CrMgRbCl6 (P312), magnetic ordering: ferromagnetic | r2SCAN | magnetic moment 0.3 μB/atom
Zn4Hg2S2Te3Se (Cm) | LMBJ | theoretical band gap 0.8 eV
RbInBiH (P3m1) | HSEsol | volume 30 Å³/atom
TiSrO3 (R-3c) | HISS (remark: doubtful) | volume 12 Å³/atom [experiment: TiSrO3 (Pm-3m): volume 11.91 Å³/atom (diffraction)]
IrPtBaGe2 (I-4m2) | HSE06 (remark: doubtful: it includes the strain energy of another functional's geometry) | formation energy -0.8 eV/atom
AlCuTe2 (Pm) | RPA@r²SCAN (remark: doubtful: it includes the strain energy of another functional's geometry) | formation energy -0.4 eV/atom
As4SO7 (P-1), at 1.5 GPa | r²SCAN+D3(BJ) | volume 15 Å³/atom
Cu2SrSiS4 (P-42c), pressure: 3 GPa | PBEsol | theoretical smallest direct gap 0.869 eV [experiment: Cu2SrSiS4 (P31) at ambient pressure: smallest direct gap 3.4 eV (powder, diffuse reflectance)]
Hf2Rh2GaAl (P-6m2), on the lattice of Ti2Rh2GaAl | HSE06 | theoretical band gap 0.0 eV
Zn2In2Pb3P4 (P-3m1), at the lattice parameters of Pb3Ag2Zn2P4 | OFR2 | density of states within about 0.4 eV of the Fermi level 0.235 states/eV per atom
Sn2Mg3S3Te2 (R3m) | PET-OMAD-S (machine-learned potential) | volume 23 Å³/atom
BiNiPd6 (P4/mmm), uniaxial strain ε = +1% along [001] | LDA | density of states within about 0.2 eV of the Fermi level 1.450 states/eV per atom | spin polarisation near the Fermi level -35.64 % | largest spin moment on one atom 0.561 μB | magnetocrystalline anisotropy (positive for an easy axis) -0.042 meV/atom | magnetocrystalline anisotropy per volume (positive for an easy axis) -0.460 MJ/m³ | orbital moment of the most magnetic element 0.072 μB
Kr (Fm-3m), pressure: 2 GPa | HSE06+D3 | lattice constant a 5.338 Å | density 3.660 g/cm³ | mean distance to the nearest neighbour 3.774 Å | shortest distance from Kr to its first shell of neighbours 3.774 Å | longest distance from Kr to its first shell of neighbours 3.774 Å | change in volume -30.29 % [experiment: Kr (fcc, Fm-3m) at ambient pressure: a = 5.72 Å, density 3 g/cm³ (85 K, X-ray)]
FeGa2 (Fddd) | r2SCAN | theoretical band gap 0.3 eV
PtCoNb6 (Pm-3) | r2SCAN | density of states within about 0.2 eV of the Fermi level 0.768 states/eV per atom | spin polarisation near the Fermi level 16.77 % | largest spin moment on one atom 1.507 μB
ZrNbGa (I4/mmm) | r2SCAN | formation energy -0.5 eV/atom